Computed values

When CaCd2P2 [P-3m1] is calculated with evGW0, the calculated electronic band gap is 1.70 eV. When it is measured, the band gap is 1.58 eV (powder, photoluminescence).
When CuCdGaS$_{3}$ [C222$_{1}$, #20] is calculated with DFT-HSE06, the calculated electronic band gap is 1.93 eV.